Simulation summary

WC predicts that GeO$_2$Zn (Pmc2$_1$) has a ΔH$_f$ of -1.4 eV per atom.
r2SCAN+D3(BJ) gives ordered AlP$_{0.25}$As$_{0.75}$ (Pmm2) (remark: doubtful: it includes the strain energy of another functional's geometry) a ΔH$_f$ of -0.6 eV per atom.
r2SCAN+rVV10 predicts that BaNb$_3$O$_9$Sr$_2$ (P4/mmm) (remark: doubtful: it includes the strain energy of another functional's geometry) has a ΔH$_f$ of -3.2 eV per atom.
r2SCAN meta-GGA predicts that Cd4CCl4 (I4/mmm) has a ΔH$_f$ of -0.5 eV per atom.
DFT (PBE) gives AgCu$_5$Sn$_2$ (Pm) (remark: doubtful: it includes the strain energy of another functional's geometry) a ΔH$_f$ of 0.1 eV per atom.
r2SCAN meta-GGA gives ordered Hf$_{0.25}$Zr$_{0.75}$O$_2$ (P1) (remark: doubtful: it includes the strain energy of another functional's geometry) a ΔH$_f$ of -3.8 eV per atom.
MACE-MPA-0 (machine-learned potential) gives NbRuSi (F$\bar{4}$3m) a ΔH$_f$ of -0.4 eV per atom.
DFT (PBEsol) predicts that Zr4CN3 (Cmmm) has a ΔH$_f$ of -1.7 eV per atom.
DFT (PBE) gives Cr$_4$GaS$_8$ (F$\bar{4}$3m) a ΔH$_f$ of -0.7 eV per atom.
TPSS gives Ba$_2$O$_6$SbTa (Fm$\bar{3}$m) a ΔH$_f$ of -2.6 eV per atom.
PET-OMAD-S (machine-learned potential) predicts that ordered Si$_{0.5}$Ge$_{0.5}$ (P$\bar{6}$m2) has a ΔH$_f$ of 0.0 eV per atom.
PET-OMat-S (machine-learned potential) gives Al$_2$Ru (I4/mmm) a ΔH$_f$ of -0.7 eV per atom.
DFT (PBEsol) predicts that Ge$_2$Pd$_7$Si$_2$ (P3m1) has a ΔH$_f$ of -0.5 eV per atom.
PBE+U predicts that LiFeWO4 (P4322) has a ΔH$_f$ of -2.0 eV per atom.
DFT (PBEsol) gives Co$_6$NbTi (P$\bar{6}$m2) (remark: doubtful) a ΔH$_f$ of -0.2 eV per atom.
optB88-vdW gives CHf$_2$N (Cm) (remark: doubtful: it includes the strain energy of another functional's geometry) a ΔH$_f$ of -1.4 eV per atom.
As measured, CoCl2 (CdCl2 type, R-3m) has a formation enthalpy of -1.07 eV/atom (298 K). rev-vdW-DF2 gives CoCl2 (C2/m) (remark: not the ground state) a ΔH$_f$ of -0.7 eV per atom.
r2SCAN meta-GGA predicts that Al5P4As (Cm) has a ΔH$_f$ of -0.7 eV per atom.
DFT-LDA predicts that ordered Sc$_{0.5}$Al$_{0.5}$N (P4/mmm) has a ΔH$_f$ of -1.8 eV per atom.
PET-OMat-S (machine-learned potential) predicts that ordered ZrS$_{1.75}$Se$_{0.25}$ (R3m) has a ΔH$_f$ of -1.5 eV per atom.
PET-OMAD-S (machine-learned potential) predicts that ordered Hf$_{0.5}$Zr$_{0.5}$Se$_2$ (I4$_1$/a) has a ΔH$_f$ of -1.1 eV per atom.
PET-MAD-S 1.6 (machine-learned potential) predicts that HfN$_4$Nb$_3$ (R$\bar{3}$m) has a ΔH$_f$ of -1.3 eV per atom.
PET-OMAD-S (machine-learned potential) gives Ga$_2$P$_2$Sr (P6$_3$/mmc) a ΔH$_f$ of -0.7 eV per atom.
DFT (PBEsol) gives BaSn5 (P6/mmm) a ΔH$_f$ of -0.4 eV per atom.
WC gives NbP (I4$_1$md) a ΔH$_f$ of -1.1 eV per atom.
WC predicts that Mo$_3$N$_4$Ta (R$\bar{3}$m) (remark: doubtful: it includes the strain energy of another functional's geometry) has a ΔH$_f$ of -0.4 eV per atom.
When La2O3 (hexagonal, P-3m1) is measured, the formation enthalpy is -428.6 kcal/mol (298 K). DFT (PBE) predicts that La2O3 (P6/mmm) (started as P321) has a ΔH$_f$ of -3.2 eV per atom.
DFT (PBEsol) gives Mg$_5$O$_6$Zn (Amm2) a ΔH$_f$ of -2.5 eV per atom.
DFT (PBE) gives N$_3$Nb$_2$Ta (Immm) (remark: doubtful: it includes the strain energy of another functional's geometry) a ΔH$_f$ of -0.9 eV per atom.
As measured, Cu2ZnSnS4 (I-4) has a formation enthalpy of -467.6 kJ/mol. DFT-LDA gives Cu2ZnSnS4 (I-42m) a ΔH$_f$ of -0.6 eV per atom.
DFT (PBEsol) gives ordered CdTe$_{0.75}$Se$_{0.25}$ (Pm$\bar{3}$m) a ΔH$_f$ of -0.3 eV per atom.
DFT (PBEsol) gives a sheet of HfVSe2Te2 a ΔH$_f$ of -0.7 eV per atom.